Calculated properties

[DFT (PBE)] zinc-blende GeC (remark: without LO-TO splitting): highest phonon wavenumber at q = 0 (without LO–TO splitting) = 645 1/cm
[DFT (PBEsol)] spinel Sn3N4: volumetric mass density = 7.354 g/cc, average distance from each atom to its closest neighbor = 2.128 Å, unit-cell parameter a = 9.064 Å, mean radius of the first coordination shell around the tin site = 2.166 Å [experimental value: density = 7.42 g/cm³ (γ, spinel), a = 9.033 Å (powder X-ray diffraction)]
[DFT-LDA] W [Im-3m]: V/N = 15.4 A^3/atom [experimental value: volume = 15.85 Å³/atom (298 K, diffraction)]
[DFT (PBE)] In5AlSb6 [Cm], uniaxially strained by +1.5% along [010]: maximum first-shell Sb–neighbour separation r_max = 2.905 Å, average transverse strain = -0.466 %